Calculated properties

HgNb₃ [No. 223] by PBEsol → volume 18 Å³ per atom
GeZrO4 [Pc] by SevenNet-l3i5 (machine-learned potential) → volume 11 Å³ per atom [observed: GeZrO4 (I41/a): volume 10.41 Å³/atom (diffraction)]
TaSe₂, two-dimensional structure, bilayer, 0° twist, Se at the hollow site by PBEsol → D(E) averaged from about 0.2 eV below to about 0.2 eV above EF 0.778 states/eV per atom
GaSe, two-dimensional structure, parallel bilayer, Se-on-Ga stacking by r²SCAN+D3(BJ) → VBM depth below vacuum 5.7 eV
GaInS₂, two-dimensional structure by r²SCAN+D4 (remark: doubtful: it includes the strain energy of another functional's geometry) → ΔEf -0.7 eV atom⁻¹
NbN [No. 109] by PBEsol → ΔEf -1.3 eV atom⁻¹ [observed: NbN (phase not stated): formation enthalpy -56.2 kcal/mol, or -1.22 eV/atom (298 K)]
GaAlIn₄As₄Sb₂ [No. 156], 1/1 superlattice by r2SCAN → theoretical band gap Eg 0.2 eV
wurtzite HgSe [P63mc] by PBE+D3 (remark: doubtful) → volume 29 Å³ per atom [observed: HgSe (F-43m): volume 27.98 Å³/atom (diffraction)]
SnCdNP [No. 156] by PBEsol → D(E) averaged from about 0.4 eV below to about 0.4 eV above EF 0.464 states/eV per atom
Sb₂Se₂Te, two-dimensional structure, parallel bilayer, Se-on-Te stacking by PBE+D3(BJ) → a-axis lattice constant 4.079 Å, mean nearest-neighbour (NN) spacing 2.905 Å, z_max − z_min of the atomic positions 17.58 Å, distance between the centres of the two layers 10.59 Å
AlMnIn₂O₆ [No. 164], 2/2 superlattice by PBEsol → volume 11 Å³ per atom
PtMnTeSe [No. 28], 2/2 superlattice by PBEsol → density 9.897 g/cm3, mean nearest-neighbour (NN) spacing 2.614 Å, a-axis lattice constant 5.526 Å, lattice parameter b 7.117 Å, lattice parameter c 7.791 Å, average distance from Te to its 6 nearest neighbors 2.751 Å